Calculated properties

At the mBEEF level, Bi₃ScSe₆ (R3m, No. 160) shows a computed direct band gap of 1.024 eV.
At the DD-RSH-CAM level, C₂ClNO (P1̄, No. 2) (under 1.5 GPa pressure) shows a computed direct band gap of 7.119 eV.
According to r2SCAN+D3(BJ)-ATM, tetragonal scheelite lutetium niobate (+1% (001) biaxial strain, out-of-plane dimension fixed) has a computed direct band gap of 4.278 eV.
According to GW (G0W0@HSE06), BGaP₂ (P4̄m2, No. 115) has a computed direct band gap of 1.738 eV.
At the vdW-DF2 level, BaCaO₆RaTe (F4̄3m, No. 216) shows a computed direct band gap of 2.378 eV.
At the HSE level, Al₄AsP₂Sb (Pmm2, No. 25) (under 2 GPa pressure) shows a computed direct band gap of 1.277 eV.
According to BEEF-vdW, GeLuNO₂ (Imma, No. 74) (constrained to the LaGeNO₂ lattice) has a computed direct band gap of 0.536 eV.
According to GW (G0W0@r2SCAN), CsNaP₂Zn₂ (P3̄m1, No. 164) has a computed direct band gap of 1.707 eV.
At the TASK level, Cd4HgS4Te (Imm2) (+2% biaxial strain in the (001) plane) shows a computed direct band gap of 1.472 eV.
According to DD-RSH-CAM, chalcopyrite silver indium telluride (uniaxial [110] strain of +1.5%) has a computed direct band gap of 1.067 eV. Experimentally, unstrained AgInTe2 (I-42d) has a smallest direct gap of 1.12 eV (300 K, absorption).
According to DD-r2SCANH, Cl₆SnZr (R3̄, No. 148) (uniaxial [0001] strain of +1.6%) has a computed direct band gap of 4.249 eV.
According to HISS, CdCl₂FTl (P2₁/m, No. 11) has a computed direct band gap of 5.236 eV.
At the HSE level, double perovskite Sr2AlTaO6 (Fm-3m) (at 8 GPa) shows a computed direct band gap of 5.267 eV.
At the SG4 level, BaSrB2Se5 (P1) shows a computed direct band gap of 2.071 eV.
At the HSEsol level, AgGaSe2O8 (C2/m) (-3% biaxial strain in the (001) plane) shows a computed direct band gap of 3.579 eV.
At the rVV10 level, Ba2TlVO6 (I4/m) (on the lattice of Ba2TlNbO6) shows a computed direct band gap of 0.536 eV.
At the HSE level, Cs₂Mg₂S₄Sr (C2/m, No. 12) (+1.6% (001) biaxial strain, out-of-plane dimension fixed) shows a computed direct band gap of 3.662 eV, a strain energy per atom of 3.192 meV/atom and an average in-plane stress (tensile positive) of 1.028 GPa.
According to optB88-vdW, GaAl2N3 (Imm2) has a computed direct band gap of 3.175 eV. Experiment gives GaAl2N3 (alloy, P63mc) a band gap of 4.87 eV (film, optical transmittance and reflectance).
At the GW (G0W0@HSE06) level, ClISr (P4/nmm, No. 129) shows a computed direct band gap of 6.323 eV.
At the HSE level, zircon lutetium orthovanadate (biaxial ε∥ = +1.6%, (001) plane) shows a computed direct band gap of 4.618 eV, a strain energy per atom of 5.011 meV/atom and an average in-plane stress (tensile positive) of 3.773 GPa. Measurements on unstrained LuVO4 (I41/amd) find a band gap of 3.79 eV (normal-incidence reflectance maximum).
According to RS-DDH, Al4AsSb3 (P-4m2) has a computed direct band gap of 1.397 eV.
At the GGA-PBEsol level, Al₃As₃GaSb (R3m, No. 160) shows a computed direct band gap of 0.610 eV.
According to GW (G0W0@PBEsol), delafossite CuGaO2 (R-3m) (-0.5% biaxial strain in the (10-10) plane) has a computed direct band gap of 3.159 eV. Experimentally, CuGaO2 (Pna21) has an optical gap of 1.47 eV (at an unstated temperature, by diffuse reflectance, on a powder).
According to HSE, Cd₂Mg₂S₅Zn (Imm2, No. 44) has a computed direct band gap of 3.097 eV.
At the HSE level, BiLu₂O₆Y (R3, No. 146) (constrained to the Lu₂BiSbO₆ lattice) shows a computed direct band gap of 4.618 eV.
According to M06-SX, chalcopyrite-type zinc silicon phosphide has a computed direct band gap of 1.988 eV. When ZnSiP2 (I-42d) is measured, the smallest direct gap is 2.96 eV (300 K, electroreflectance).
At the HSE level, AgInPbS₃ (Cm, No. 8) shows a computed direct band gap of 2.638 eV.
At the PBE0 level, ScSb3Se2Te4 (R3m) shows a computed direct band gap of 0.961 eV.
At the ωB97X level, Al₃AsP₂ (P3m1, No. 156) (+2.25% (0001) biaxial strain, out-of-plane dimension fixed) shows a computed direct band gap of 7.458 eV.
At the HSE level, Mg₂SeTe₃Zn₂ (R3m, No. 160) (uniaxial [112̄0] strain of -2%) shows a computed direct band gap of 2.337 eV, a strain energy per atom of 2.068 meV/atom and an axial stress under uniaxial loading (tensile positive) of -1.131 GPa.
According to M06, Ba₂MgO₆Te (Fm3̄m, No. 225) has a computed direct band gap of 4.952 eV.
According to HSE12s, BaO₃Sb (R3̄, No. 148) (constrained to the BaBiO₃ lattice) has a computed direct band gap of 2.802 eV. Experimentally, unstrained BaO3Sb (breathing-distorted cubic perovskite, Fm-3m) has a smallest direct gap of 2.54 eV (powder, 300 K, diffuse reflectance spectroscopy).